Relaxed structures from a DFT study of Ge on Te's site in CdTe (F-43m)

They can include metastable forms and reference structures, such as a clean host or a free molecule. Learned potentials proposed many of the starting structures, and made any amorphous part.

A periodic cell (Cd27GeTe26, net moment 2 μB), relaxed in HSE06 with forces of up to 0.11 eV/Å left:
54
Lattice="9.7754 0 -9.7754 0 9.7754 -9.7754 9.7754 9.7754 0" pbc="T T T"
Ge 11.379 11.315 -17.952
Te 17.948 17.955 -17.974
Te 14.646 14.624 -17.918
Cd 9.788 6.578 -16.311
Cd 13 10.023 -16.304
Cd 9.845 12.955 -16.299
Cd 16.31 13.054 -16.268
Te 11.444 8.188 -14.696
Te 8.154 11.367 -14.667
Te 11.422 14.631 -14.668
Te 17.938 14.705 -14.679
Te 14.661 17.916 -14.673
Te 14.72 11.421 -14.604
Cd 6.521 6.538 -13.032
Cd 13.015 6.516 -13.046
Cd 9.798 9.756 -13.022
Cd 19.524 13.048 -13.05
Cd 13.068 13.056 -13.003
Cd 9.788 16.283 -13.029
Te 17.86 11.409 -11.47
Te 11.402 4.841 -11.39
Te 8.159 8.133 -11.388
Te 14.647 8.103 -11.394
Te 4.882 11.364 -11.405
Te 11.412 11.403 -11.404
Te 8.149 14.643 -11.401
Te 14.661 14.704 -11.379
Te 11.363 17.945 -11.393
Cd 9.802 0.205 -9.777
Cd 9.785 6.501 -9.763
Cd 3.248 6.581 -9.764
Cd 6.523 9.758 -9.751
Cd 13.041 9.784 -9.777
Cd 9.791 13.036 -9.762
Cd 16.292 13.047 -9.792
Cd 6.527 16.284 -9.759
Cd 3.235 12.96 -9.739
Te 14.667 11.403 -8.151
Te 8.179 4.833 -8.135
Te 11.404 8.143 -8.147
Te 4.849 8.196 -8.099
Te 8.145 11.405 -8.143
Te 11.408 14.676 -8.149
Cd 6.506 6.514 -6.539
Cd 13.033 6.518 -6.521
Cd 9.771 9.783 -6.515
Cd 16.297 9.757 -6.544
Cd 13.024 13.033 -6.531
Te 4.88 4.873 -4.898
Te 8.156 8.104 -4.907
Te 11.398 11.404 -4.892
Cd 6.516 3.277 -3.261
Cd 6.513 9.698 -3.262
Cd 13.007 9.756 -3.268

A periodic cell (Cd27GeTe26, charge -2), relaxed in HSE06:
54
Lattice="9.7754 0 -9.7754 0 9.7754 -9.7754 9.7754 9.7754 0" pbc="T T T"
Cd 16.302 16.329 -19.521
Cd 9.98 9.969 -19.355
Cd 12.898 12.871 -19.403
Te 14.661 14.661 -17.977
Ge 11.438 11.446 -17.915
Te 17.943 17.941 -17.944
Cd 12.854 9.913 -16.492
Cd 9.922 12.845 -16.46
Cd 9.761 6.557 -16.28
Cd 6.542 9.764 -16.287
Cd 16.234 13.038 -16.303
Cd 13.018 16.24 -16.31
Te 11.424 8.147 -14.673
Te 8.131 11.417 -14.666
Te 14.632 11.352 -14.708
Te 11.347 14.647 -14.693
Te 17.926 14.623 -14.681
Te 14.649 17.89 -14.689
Cd 9.752 9.761 -13.074
Cd 13.026 13.037 -13.115
Cd 16.286 16.264 -13.056
Cd 9.783 3.269 -12.989
Cd 13.014 6.542 -13.029
Cd 3.276 9.762 -13.018
Cd 16.301 9.863 -13.043
Cd 9.82 16.322 -13.044
Te 11.455 4.874 -11.403
Te 8.144 8.111 -11.417
Te 14.68 8.161 -11.422
Te 4.896 11.417 -11.426
Te 11.388 11.401 -11.43
Te 17.96 11.365 -11.383
Te 14.651 14.622 -11.426
Te 8.144 14.689 -11.418
Te 11.387 17.938 -11.401
Cd 6.57 3.271 -9.795
Cd 9.775 6.466 -9.789
Cd 3.275 6.552 -9.813
Cd 6.485 9.76 -9.804
Cd 13.035 9.792 -9.795
Cd 9.768 13.057 -9.79
Te 11.399 8.139 -8.167
Te 8.133 11.399 -8.171
Te 14.672 11.404 -8.155
Te 11.405 14.675 -8.158
Te 8.157 4.869 -8.117
Te 4.888 8.134 -8.143
Cd 3.267 3.278 -6.525
Cd 6.532 6.532 -6.549
Cd 9.771 9.788 -6.527
Te 4.89 4.904 -4.893
Te 8.14 8.157 -4.887
Te 11.415 11.402 -4.893
Cd 6.519 3.267 -3.262

A periodic cell (Cd27GeTe26, charge -1, net moment 1 μB), relaxed in HSE06:
54
Lattice="9.7754 0 -9.7754 0 9.7754 -9.7754 9.7754 9.7754 0" pbc="T T T"
Cd 9.903 9.861 -19.436
Ge 11.407 11.277 -17.933
Te 14.655 14.67 -17.932
Te 17.92 17.901 -17.945
Cd 9.998 13.027 -16.504
Cd 12.878 9.865 -16.392
Cd 9.759 6.53 -16.282
Cd 6.555 9.782 -16.304
Cd 16.25 13.024 -16.289
Te 8.222 11.451 -14.751
Te 11.414 8.109 -14.651
Te 14.647 11.345 -14.69
Te 17.91 14.635 -14.671
Te 11.426 14.665 -14.686
Te 14.673 17.959 -14.652
Cd 9.768 9.777 -13.078
Cd 13.056 13.02 -13.075
Cd 3.266 9.803 -12.984
Cd 6.522 12.988 -13.04
Cd 19.533 13.022 -13.011
Cd 16.287 16.285 -13.049
Te 11.389 4.904 -11.423
Te 14.673 8.141 -11.42
Te 8.105 8.183 -11.428
Te 17.942 11.347 -11.4
Te 11.397 11.399 -11.427
Te 8.146 14.645 -11.434
Te 14.662 14.641 -11.417
Te 11.392 17.905 -11.419
Te 4.8 11.486 -11.326
Cd 3.279 6.544 -9.794
Cd 9.747 6.551 -9.819
Cd 6.45 9.798 -9.779
Cd 13.036 9.787 -9.792
Cd 9.78 13.045 -9.781
Cd 16.326 13.021 -9.811
Cd 12.772 3.288 -9.549
Te 8.164 4.88 -8.178
Te 11.4 8.145 -8.165
Te 8.134 11.404 -8.162
Te 14.671 11.401 -8.159
Te 11.406 14.669 -8.157
Te 4.881 8.137 -8.124
Cd 6.537 6.515 -6.547
Cd 13.062 6.55 -6.513
Cd 9.779 9.795 -6.528
Cd 13.033 13.045 -6.531
Te 4.912 4.864 -4.9
Te 8.153 8.136 -4.906
Te 11.411 11.405 -4.889
Cd 3.285 6.508 -3.267
Cd 9.794 6.519 -3.282
Cd 6.53 9.802 -3.276
Cd 6.524 6.516 -0.016

A periodic cell (Cd27GeTe26), relaxed in HSE06:
54
Lattice="9.7754 0 -9.7754 0 9.7754 -9.7754 9.7754 9.7754 0" pbc="T T T"
Cd 13.043 13.077 -19.469
Cd 9.886 10.461 -18.888
Te 14.913 14.689 -18.037
Te 17.979 18.055 -17.879
Ge 11.922 11.819 -17.484
Cd 9.752 6.563 -16.275
Cd 13.009 9.823 -16.22
Te 11.518 13.79 -15.559
Te 7.952 11.236 -14.702
Te 14.892 11.305 -14.669
Te 17.927 14.671 -14.65
Te 14.377 17.751 -14.685
Te 11.427 8.115 -14.631
Cd 13.003 12.848 -13.292
Cd 9.71 9.719 -13.079
Cd 16.182 16.264 -13.097
Cd 9.754 3.286 -12.984
Te 14.399 14.651 -11.581
Te 8.045 8.095 -11.464
Te 11.383 11.35 -11.504
Te 8.304 14.679 -11.459
Te 11.448 4.885 -11.408
Te 14.742 8.143 -11.416
Te 4.928 11.471 -11.404
Te 17.975 11.428 -11.28
Te 11.443 18.363 -10.964
Cd 16.059 13.05 -9.972
Cd 9.723 6.485 -9.867
Cd 12.998 9.736 -9.836
Cd 6.513 9.795 -9.787
Cd 9.892 13.026 -9.777
Cd 6.716 16.392 -9.817
Cd 3.272 6.577 -9.741
Te 7.959 4.863 -8.329
Te 11.376 8.065 -8.216
Te 8.235 11.371 -8.194
Te 14.59 11.366 -8.19
Te 4.915 8.18 -8.097
Te 11.416 14.696 -8.125
Cd 9.251 2.744 -7.049
Cd 13.002 6.278 -6.752
Cd 6.617 13.019 -6.555
Cd 6.546 6.509 -6.51
Cd 16.042 9.593 -6.509
Cd 9.876 9.785 -6.54
Cd 13.036 13.034 -6.524
Te 4.9 4.891 -4.902
Te 8.275 8.104 -4.891
Te 11.403 11.429 -4.863
Cd 6.562 3.312 -3.293
Cd 3.262 0.06 -3.206
Cd 3.305 6.526 -3.234
Cd 6.685 9.763 -3.195
Cd 9.607 7.155 -2.657

A periodic cell (Cd27GeTe26, charge +4), relaxed in DD-RSH-CAM with forces of up to 0.11 eV/Å left:
54
Lattice="9.7754 0 -9.7754 0 9.7754 -9.7754 9.7754 9.7754 0" pbc="T T T"
Te 17.895 17.892 -17.894
Te 14.651 14.636 -17.798
Ge 12.869 12.949 -16.475
Te 14.574 11.589 -14.757
Te 11.327 8.097 -14.663
Te 8.135 11.301 -14.652
Te 11.521 14.624 -14.698
Te 17.962 14.71 -14.632
Te 14.715 17.954 -14.61
Cd 6.536 6.528 -13.013
Cd 9.789 9.756 -12.984
Cd 13.002 13.047 -12.775
Te 14.557 8.082 -11.489
Te 17.823 11.439 -11.51
Te 8.091 14.588 -11.461
Te 11.302 4.836 -11.427
Te 8.146 8.134 -11.402
Te 4.886 11.301 -11.407
Te 11.371 11.354 -11.367
Te 14.689 14.705 -11.372
Te 11.424 17.883 -11.445
Cd 9.76 6.536 -9.79
Cd 13.026 9.739 -9.787
Cd 6.558 9.752 -9.762
Cd 9.749 13.033 -9.8
Cd 16.186 12.961 -9.77
Cd 12.952 16.22 -9.753
Te 8.112 4.839 -8.258
Te 4.872 8.095 -8.231
Te 11.366 8.132 -8.191
Te 8.179 11.351 -8.184
Te 14.605 11.352 -8.168
Te 11.379 14.585 -8.167
Cd 6.432 6.4 -6.612
Cd 16.23 9.803 -6.559
Cd 9.808 16.229 -6.588
Cd 13.046 6.78 -6.506
Cd 9.767 9.738 -6.537
Cd 6.791 13.046 -6.541
Cd 13.01 12.993 -6.539
Cd 9.315 3.616 -6.152
Cd 3.627 9.321 -6.146
Te 8.061 8.08 -5.01
Te 4.857 4.814 -4.914
Te 11.379 11.35 -4.949
Cd 9.791 12.966 -3.362
Cd 6.454 3.161 -3.31
Cd 3.171 6.4 -3.33
Cd 12.988 9.802 -3.322
Cd 9.596 6.644 -3.175
Cd 6.558 9.625 -3.228
Cd 3.632 3.622 -0.437
Cd 9.406 9.468 -0.374
Cd 6.619 6.653 -0.175

A periodic cell (Cd27GeTe26, charge +3, net moment 1 μB), relaxed in DD-RSH-CAM:
54
Lattice="9.7754 0 -9.7754 0 9.7754 -9.7754 9.7754 9.7754 0" pbc="T T T"
Te 17.874 17.859 -17.905
Te 14.739 14.736 -17.808
Ge 12.922 13.006 -16.556
Te 8.127 11.349 -14.666
Te 14.606 11.499 -14.748
Te 11.482 14.674 -14.693
Te 11.327 8.081 -14.649
Te 17.96 14.696 -14.608
Te 14.708 17.998 -14.598
Cd 6.528 6.549 -13.019
Cd 9.786 9.792 -13.009
Cd 13.021 13.046 -12.887
Te 14.578 8.115 -11.482
Te 17.824 11.412 -11.501
Te 8.112 14.592 -11.468
Te 11.408 17.857 -11.459
Te 11.341 4.837 -11.374
Te 8.139 8.171 -11.411
Te 4.836 11.372 -11.358
Te 11.391 11.385 -11.396
Te 14.68 14.69 -11.403
Cd 9.756 6.559 -9.804
Cd 6.528 9.788 -9.778
Cd 13.017 9.756 -9.791
Cd 9.75 13.024 -9.8
Cd 16.206 12.976 -9.786
Cd 12.958 16.21 -9.773
Te 8.109 4.861 -8.258
Te 4.871 8.087 -8.245
Te 11.373 8.145 -8.18
Te 8.163 11.368 -8.173
Te 14.614 11.37 -8.172
Te 11.381 14.586 -8.164
Cd 6.457 6.436 -6.595
Cd 16.252 9.807 -6.57
Cd 9.793 16.22 -6.574
Cd 13.065 6.767 -6.492
Cd 9.761 9.75 -6.529
Cd 6.739 13.048 -6.511
Cd 13.015 12.997 -6.524
Cd 9.425 3.565 -6.249
Cd 3.554 9.356 -6.221
Te 8.075 8.094 -4.984
Te 4.859 4.84 -4.917
Te 11.372 11.367 -4.925
Cd 6.434 3.193 -3.284
Cd 3.198 6.411 -3.282
Cd 9.644 6.562 -3.257
Cd 6.493 9.684 -3.305
Cd 12.982 9.824 -3.272
Cd 9.8 12.986 -3.297
Cd 9.393 9.429 -0.38
Cd 6.574 6.593 -0.19
Cd 3.424 3.456 -0.108

A periodic cell (Cd27GeTe26, charge +2), relaxed in DD-RSH-CAM:
54
Lattice="9.7754 0 -9.7754 0 9.7754 -9.7754 9.7754 9.7754 0" pbc="T T T"
Te 14.77 14.541 -17.881
Te 18.072 17.841 -17.872
Cd 6.678 9.761 -16.29
Cd 13.053 16.127 -16.3
Ge 10.819 11.939 -16.1
Cd 12.826 9.988 -15.875
Te 8.508 11.357 -14.751
Te 11.386 14.3 -14.813
Te 14.711 17.861 -14.78
Te 17.957 14.637 -14.638
Te 11.426 7.991 -14.51
Te 14.794 11.424 -14.521
Cd 6.752 13.045 -13.158
Cd 9.729 16.062 -13.183
Cd 16.307 16.296 -13.07
Cd 9.851 9.687 -12.903
Cd 13.086 13.014 -12.94
Te 5.029 11.326 -11.621
Te 11.44 17.754 -11.626
Te 8.04 8.21 -11.419
Te 14.587 14.78 -11.435
Te 11.35 4.821 -11.315
Te 14.765 8.058 -11.329
Te 11.53 11.296 -11.345
Te 17.97 11.491 -11.327
Te 8.236 14.566 -11.349
Cd 9.803 6.726 -9.86
Cd 9.896 12.932 -9.755
Cd 16.118 13.076 -9.85
Cd 3.246 6.601 -9.7
Cd 13.155 9.699 -9.688
Cd 6.451 9.804 -9.692
Cd 6.619 16.231 -9.704
Te 7.621 5.46 -8.51
Te 8.211 11.331 -8.153
Te 11.487 14.6 -8.151
Te 11.479 8.068 -8.097
Te 4.559 8.476 -8.058
Te 14.775 11.362 -8.1
Cd 9.371 3.582 -7.833
Cd 3.341 3.237 -6.513
Cd 0.13 6.397 -6.47
Cd 9.807 9.704 -6.518
Cd 6.655 12.932 -6.474
Cd 6.192 6.84 -6.416
Te 4.947 4.848 -4.856
Te 8.162 8.108 -4.868
Te 11.429 11.376 -4.944
Cd 13.059 9.725 -3.401
Cd 9.84 12.997 -3.316
Cd 6.603 9.739 -3.157
Cd 3.338 6.418 -3.138
Cd 3.731 3.52 -0.428
Cd 9.502 9.337 -0.448

A periodic cell (Cd27GeTe26, charge +1, net moment 1 μB), relaxed in DD-RSH-CAM:
54
Lattice="9.7754 0 -9.7754 0 9.7754 -9.7754 9.7754 9.7754 0" pbc="T T T"
Cd 9.873 10.457 -18.961
Te 14.898 14.672 -17.966
Te 17.976 18.073 -17.896
Ge 11.908 11.813 -17.387
Cd 9.768 6.592 -16.294
Te 11.483 13.783 -15.558
Te 11.458 8.187 -14.688
Te 7.939 11.246 -14.707
Te 14.371 17.755 -14.68
Te 14.941 11.354 -14.605
Te 17.954 14.714 -14.644
Cd 12.988 12.866 -13.265
Cd 9.719 9.746 -13.095
Cd 16.177 16.272 -13.094
Cd 9.751 3.286 -12.997
Cd 13.059 6.554 -13.014
Te 14.381 14.678 -11.589
Te 8.08 8.091 -11.492
Te 11.379 11.358 -11.501
Te 11.443 4.862 -11.377
Te 14.725 8.131 -11.392
Te 4.957 11.409 -11.419
Te 8.29 14.669 -11.445
Te 17.957 11.451 -11.285
Te 11.438 18.371 -10.958
Cd 16.021 13.059 -9.976
Cd 9.713 6.491 -9.852
Cd 12.99 9.746 -9.827
Cd 6.574 9.767 -9.788
Cd 9.893 13.029 -9.775
Cd 3.422 13.114 -9.794
Cd 6.7 16.37 -9.806
Cd 3.24 6.57 -9.739
Te 7.928 4.88 -8.343
Te 11.361 8.073 -8.213
Te 8.243 11.369 -8.193
Te 14.587 11.371 -8.187
Te 4.973 8.129 -8.132
Te 11.408 14.697 -8.118
Cd 9.19 2.774 -7.065
Cd 12.973 6.32 -6.73
Cd 6.557 6.481 -6.459
Cd 16.033 9.596 -6.514
Cd 9.872 9.788 -6.529
Cd 6.683 13.016 -6.527
Cd 13.031 13.033 -6.527
Cd 3.485 9.776 -6.418
Te 4.868 4.892 -4.883
Te 8.287 8.093 -4.883
Te 11.397 11.437 -4.862
Cd 6.557 3.33 -3.297
Cd 3.229 0.047 -3.224
Cd 6.698 9.713 -3.165
Cd 9.6 7.142 -2.639

A periodic cell (Cd27GeTe26, net moment 2 μB), relaxed in DD-RSH-CAM with forces of up to 0.10 eV/Å left:
54
Lattice="9.7754 0 -9.7754 0 9.7754 -9.7754 9.7754 9.7754 0" pbc="T T T"
Ge 11.378 11.313 -17.953
Te 17.949 17.956 -17.976
Te 14.646 14.625 -17.919
Cd 9.789 6.578 -16.312
Cd 13.007 10.022 -16.296
Cd 9.842 12.957 -16.294
Cd 16.311 13.054 -16.268
Te 11.446 8.189 -14.697
Te 8.153 11.367 -14.666
Te 11.422 14.632 -14.667
Te 17.939 14.707 -14.68
Te 14.661 17.916 -14.673
Te 14.726 11.423 -14.598
Cd 19.524 13.048 -13.05
Cd 6.521 6.537 -13.032
Cd 13.015 6.514 -13.046
Cd 9.799 9.756 -13.023
Cd 13.068 13.057 -13.002
Cd 9.787 16.281 -13.029
Te 17.854 11.411 -11.476
Te 11.404 4.841 -11.39
Te 8.159 8.133 -11.388
Te 14.646 8.101 -11.392
Te 4.883 11.364 -11.406
Te 11.412 11.404 -11.404
Te 8.15 14.643 -11.401
Te 14.66 14.707 -11.378
Te 11.361 17.944 -11.393
Cd 9.794 0.201 -9.786
Cd 9.786 6.501 -9.763
Cd 3.248 6.582 -9.763
Cd 6.522 9.758 -9.75
Cd 13.041 9.784 -9.777
Cd 9.791 13.036 -9.762
Cd 16.291 13.047 -9.792
Cd 6.527 16.283 -9.76
Cd 3.239 12.962 -9.743
Te 14.667 11.404 -8.151
Te 8.18 4.832 -8.133
Te 11.404 8.144 -8.148
Te 4.847 8.197 -8.096
Te 8.145 11.406 -8.143
Te 11.408 14.677 -8.149
Cd 6.506 6.513 -6.54
Cd 13.033 6.519 -6.521
Cd 9.771 9.783 -6.515
Cd 16.297 9.757 -6.545
Cd 13.024 13.033 -6.531
Te 4.879 4.874 -4.898
Te 8.157 8.102 -4.908
Te 11.398 11.405 -4.891
Cd 6.515 3.277 -3.261
Cd 6.513 9.692 -3.262
Cd 13.006 9.755 -3.268

A periodic cell (Cd27GeTe26, charge -2), relaxed in DD-RSH-CAM:
54
Lattice="9.7754 0 -9.7754 0 9.7754 -9.7754 9.7754 9.7754 0" pbc="T T T"
Cd 9.978 9.965 -19.358
Cd 12.903 12.874 -19.409
Te 14.663 14.663 -17.98
Ge 11.439 11.448 -17.914
Te 17.943 17.941 -17.947
Cd 12.856 9.907 -16.489
Cd 9.916 12.847 -16.455
Cd 9.761 6.558 -16.281
Cd 6.542 9.764 -16.288
Cd 16.232 13.036 -16.304
Cd 13.016 16.237 -16.311
Te 11.426 8.146 -14.671
Te 14.632 11.348 -14.708
Te 8.129 11.419 -14.664
Te 11.343 14.648 -14.692
Te 17.927 14.622 -14.683
Te 14.648 17.89 -14.69
Cd 9.753 9.761 -13.075
Cd 13.025 13.036 -13.117
Cd 16.286 16.263 -13.057
Cd 9.784 3.267 -12.988
Cd 13.017 6.542 -13.029
Cd 3.275 9.762 -13.017
Cd 16.301 9.86 -13.043
Cd 9.818 16.322 -13.044
Te 11.458 4.876 -11.405
Te 8.144 8.111 -11.416
Te 14.681 8.162 -11.422
Te 4.898 11.419 -11.429
Te 11.388 11.402 -11.43
Te 17.96 11.362 -11.383
Te 14.649 14.621 -11.425
Te 8.144 14.691 -11.418
Te 11.384 17.938 -11.401
Cd 6.572 3.27 -9.795
Cd 9.776 6.465 -9.788
Cd 3.274 6.552 -9.813
Cd 6.484 9.76 -9.803
Cd 13.035 9.792 -9.796
Cd 9.768 13.057 -9.791
Cd 16.303 6.554 -9.748
Te 11.399 8.14 -8.167
Te 8.133 11.4 -8.171
Te 14.672 11.405 -8.155
Te 11.405 14.676 -8.157
Te 8.155 4.871 -8.114
Te 4.889 8.133 -8.14
Cd 3.267 3.278 -6.525
Cd 6.532 6.532 -6.546
Cd 9.771 9.788 -6.526
Te 4.889 4.905 -4.894
Te 8.14 8.158 -4.886
Te 11.415 11.402 -4.893
Cd 6.519 3.271 -3.262

A periodic cell (Cd27GeTe26, charge -1, net moment 1 μB), relaxed in DD-RSH-CAM:
54
Lattice="9.7754 0 -9.7754 0 9.7754 -9.7754 9.7754 9.7754 0" pbc="T T T"
Cd 9.897 9.853 -19.442
Ge 11.408 11.272 -17.933
Te 14.658 14.673 -17.933
Te 17.917 17.899 -17.946
Cd 9.998 13.032 -16.504
Cd 12.884 9.857 -16.385
Cd 9.76 6.529 -16.283
Cd 6.556 9.784 -16.304
Cd 16.25 13.023 -16.289
Te 8.225 11.457 -14.754
Te 14.649 11.344 -14.688
Te 17.911 14.634 -14.671
Te 11.426 14.668 -14.684
Te 14.673 17.961 -14.651
Te 11.414 8.106 -14.647
Cd 9.767 9.778 -13.079
Cd 13.056 13.019 -13.076
Cd 3.266 9.805 -12.982
Cd 6.521 12.986 -13.04
Cd 19.534 13.021 -13.01
Cd 16.287 16.285 -13.049
Te 11.39 4.907 -11.427
Te 14.673 8.143 -11.419
Te 8.104 8.185 -11.428
Te 17.941 11.346 -11.401
Te 11.396 11.399 -11.427
Te 8.146 14.644 -11.435
Te 14.662 14.641 -11.416
Te 11.392 17.903 -11.421
Te 4.796 11.494 -11.322
Cd 3.278 6.544 -9.793
Cd 9.746 6.55 -9.82
Cd 6.448 9.8 -9.779
Cd 13.036 9.786 -9.792
Cd 9.78 13.045 -9.781
Cd 16.326 13.02 -9.81
Cd 12.772 3.294 -9.55
Te 8.163 4.881 -8.177
Te 11.4 8.145 -8.165
Te 8.134 11.404 -8.163
Te 14.671 11.402 -8.158
Te 11.406 14.67 -8.157
Te 4.882 8.137 -8.123
Cd 6.537 6.514 -6.545
Cd 13.062 6.549 -6.513
Cd 9.779 9.795 -6.528
Cd 13.033 13.046 -6.531
Te 4.914 4.863 -4.9
Te 8.153 8.137 -4.907
Te 11.412 11.406 -4.889
Cd 3.289 6.507 -3.268
Cd 9.792 6.518 -3.282
Cd 6.53 9.799 -3.276
Cd 6.525 6.514 -0.019

A periodic cell (Cd27GeTe26), relaxed in DD-RSH-CAM:
54
Lattice="9.7754 0 -9.7754 0 9.7754 -9.7754 9.7754 9.7754 0" pbc="T T T"
Cd 13.046 13.079 -19.474
Cd 9.896 10.458 -18.89
Te 14.916 14.692 -18.04
Te 17.984 18.062 -17.885
Ge 11.92 11.829 -17.472
Cd 9.75 6.563 -16.277
Cd 13.01 9.817 -16.216
Te 11.503 13.794 -15.556
Te 7.946 11.234 -14.697
Te 14.895 11.303 -14.667
Te 14.368 17.747 -14.682
Te 11.425 8.111 -14.628
Te 17.926 14.671 -14.65
Cd 12.999 12.849 -13.295
Cd 9.71 9.719 -13.078
Cd 16.181 16.263 -13.097
Cd 9.752 3.283 -12.983
Te 14.391 14.654 -11.586
Te 8.043 8.095 -11.463
Te 11.384 11.353 -11.504
Te 8.312 14.678 -11.465
Te 11.447 4.886 -11.411
Te 14.743 8.145 -11.415
Te 4.93 11.472 -11.407
Te 17.979 11.422 -11.275
Te 11.446 18.369 -10.957
Cd 16.056 13.051 -9.977
Cd 9.722 6.486 -9.867
Cd 12.997 9.736 -9.836
Cd 6.512 9.795 -9.787
Cd 9.893 13.026 -9.777
Cd 6.722 16.392 -9.821
Cd 3.272 6.578 -9.742
Te 7.953 4.868 -8.332
Te 11.376 8.065 -8.215
Te 8.235 11.371 -8.195
Te 14.594 11.367 -8.19
Te 4.916 8.179 -8.097
Te 11.416 14.698 -8.125
Cd 9.238 2.747 -7.047
Cd 12.998 6.274 -6.75
Cd 6.616 13.018 -6.556
Cd 6.546 6.51 -6.508
Cd 16.039 9.587 -6.507
Cd 9.876 9.785 -6.54
Cd 13.036 13.033 -6.524
Te 4.9 4.891 -4.904
Te 8.281 8.098 -4.893
Te 11.403 11.429 -4.861
Cd 6.563 3.315 -3.292
Cd 3.261 0.058 -3.205
Cd 3.308 6.525 -3.233
Cd 6.69 9.76 -3.196
Cd 9.622 7.151 -2.662

A periodic cell (Cd27GeTe26, charge -1, net moment 1 μB), relaxed in HSE06 with forces of up to 0.16 eV/Å left:
54
Lattice="9.7754 0 -9.7754 0 9.7754 -9.7754 9.7754 9.7754 0" pbc="T T T"
Cd 9.844 9.873 -19.366
Cd 12.795 13.057 -19.269
Ge 11.449 11.269 -17.93
Te 14.696 14.665 -17.912
Te 17.901 17.876 -17.915
Cd 12.905 9.85 -16.388
Cd 9.765 6.521 -16.263
Cd 16.281 13.009 -16.27
Cd 13.066 16.293 -16.291
Cd 16.288 19.52 -16.282
Te 14.672 11.323 -14.685
Te 8.213 11.402 -14.747
Te 11.426 14.625 -14.698
Te 11.439 8.098 -14.648
Te 17.924 14.628 -14.642
Te 14.641 17.938 -14.624
Cd 9.781 9.749 -13.075
Cd 13.062 12.981 -13.081
Cd 9.767 3.24 -12.981
Cd 6.534 12.944 -13.032
Cd 9.826 16.273 -13.043
Cd 16.281 16.275 -13.036
Cd 3.255 9.797 -12.939
Te 11.422 4.88 -11.399
Te 14.685 8.12 -11.413
Te 8.115 8.165 -11.424
Te 17.937 11.338 -11.385
Te 11.407 11.375 -11.422
Te 8.166 14.619 -11.434
Te 14.63 14.639 -11.418
Te 11.36 17.924 -11.374
Te 4.809 11.478 -11.304
Cd 9.765 6.529 -9.829
Cd 3.26 6.555 -9.779
Cd 6.46 9.788 -9.776
Cd 13.04 9.756 -9.785
Cd 9.795 13.026 -9.767
Cd 16.281 13.003 -9.831
Cd 6.546 16.269 -9.803
Te 8.151 4.858 -8.209
Te 11.404 8.118 -8.153
Te 4.896 8.122 -8.118
Te 8.15 11.384 -8.146
Te 14.662 11.381 -8.149
Te 11.409 14.661 -8.139
Cd 9.908 3.247 -6.699
Cd 6.549 6.49 -6.545
Cd 9.789 9.772 -6.508
Cd 13.03 13.029 -6.512
Te 4.932 4.84 -4.889
Te 8.168 8.106 -4.892
Te 11.41 11.391 -4.864
Cd 3.293 6.482 -3.264
Cd 6.544 9.775 -3.266

A periodic cell (Cd27GeTe26, charge -1, net moment 1 μB), relaxed in DD-RSH-CAM with forces of up to 0.14 eV/Å left:
54
Lattice="9.7754 0 -9.7754 0 9.7754 -9.7754 9.7754 9.7754 0" pbc="T T T"
Cd 9.839 9.858 -19.374
Cd 12.774 13.075 -19.245
Ge 11.439 11.258 -17.918
Te 14.691 14.67 -17.903
Te 17.899 17.87 -17.915
Cd 12.916 9.833 -16.383
Cd 9.762 6.516 -16.258
Cd 6.525 9.756 -16.282
Cd 16.279 13.006 -16.27
Cd 13.076 16.316 -16.281
Te 8.223 11.422 -14.756
Te 14.674 11.32 -14.683
Te 11.438 14.629 -14.702
Te 11.441 8.091 -14.642
Te 17.92 14.626 -14.636
Te 14.649 17.963 -14.612
Cd 9.777 9.756 -13.089
Cd 13.061 12.975 -13.082
Cd 9.767 3.238 -12.975
Cd 6.531 12.923 -13.032
Cd 9.822 16.26 -13.048
Cd 16.277 16.276 -13.037
Cd 3.254 9.812 -12.926
Te 11.416 4.887 -11.394
Te 14.684 8.118 -11.413
Te 8.101 8.188 -11.433
Te 17.936 11.334 -11.385
Te 11.406 11.373 -11.426
Te 8.166 14.607 -11.44
Te 14.633 14.638 -11.421
Te 11.361 17.917 -11.377
Te 4.799 11.499 -11.291
Cd 3.261 6.548 -9.776
Cd 9.749 6.549 -9.842
Cd 6.446 9.799 -9.773
Cd 13.038 9.754 -9.787
Cd 9.797 13.023 -9.768
Cd 16.281 12.999 -9.83
Cd 6.546 16.257 -9.81
Te 8.155 4.862 -8.218
Te 11.402 8.12 -8.157
Te 14.662 11.381 -8.15
Te 4.902 8.115 -8.116
Te 8.15 11.385 -8.146
Te 11.408 14.66 -8.137
Cd 9.931 3.25 -6.73
Cd 3.256 3.253 -6.511
Cd 6.553 6.476 -6.545
Cd 9.79 9.772 -6.509
Te 4.938 4.832 -4.887
Te 8.172 8.101 -4.898
Te 11.409 11.394 -4.862
Cd 3.298 6.47 -3.263
Cd 6.548 9.764 -3.269
